HSE run on InAl2BP4 in Amm2 finished: calculated Eg (direct) = 1.262 eV
DD-r²SCANH+SOC run on wurtz-kesterite Ag2ZnSiS4, under biaxial strain of -1.5% in the (010) plane finished: calculated Eg (direct) = 3.579 eV; vs measured: unstrained Ag2ZnSiS4 (Pc): optical gap = 3.28 eV
DD-RSH-CAM run on MgCdO2 in I-42d finished: calculated Eg (direct) = 4.016 eV
HSE run on SiSH2 in Cm finished: calculated Eg (direct) = 3.239 eV
LDA (VWN) run on AgAlSe2 in P-4m2 finished: calculated Eg (direct) = 0.571 eV; vs measured: AgAlSe2 (chalcopyrite, I-42d): band gap = 2.55 eV
DD-r²SCANH run on HfSnO4 in Cmmm, (001) biaxial strain, ε∥ = +1%, ε⊥ = 0 finished: calculated Eg (direct) = 4.863 eV
HSE12s run on Sn3S2Se4 in P-3m1, under biaxial strain of +3% in the (0001) plane finished: calculated Eg (direct) = 1.631 eV
WC run on SrCa2NP in P4/mmm finished: calculated Eg (direct) = 0.341 eV
r²SCAN0+SOC run on Sn3GeS6Se2 in P3m1 finished: calculated Eg (direct) = 2.209 eV
r²SCAN run on In5P2As3 in R3m finished: calculated Eg (direct) = 0.380 eV; vs measured: In5P2As3 (alloy, F-43m): band gap = 0.79 eV (film, 77 K, photoluminescence)
HISS run on InGa2AlN2P2 in Pm finished: calculated Eg (direct) = 0.172 eV
WC run on MgZnTe2 in P-4m2 finished: calculated Eg (direct) = 1.515 eV
WC run on Cd2PbSe2S2 in Fmm2 finished: calculated Eg (direct) = 0.479 eV
r²SCAN run on Cu2GeS2Te in Imm2, [010] axis strained uniaxially by -1% finished: calculated Eg (direct) = 0.516 eV
HSE run on Hg2Zn5S5Te2 in R3m finished: calculated Eg (direct) = 0.650 eV, harmonic mean of the directional hole effective masses = 0.317 mₑ
DFT-LDA run on K2TlInBr4 in P2/m finished: calculated Eg (direct) = 2.579 eV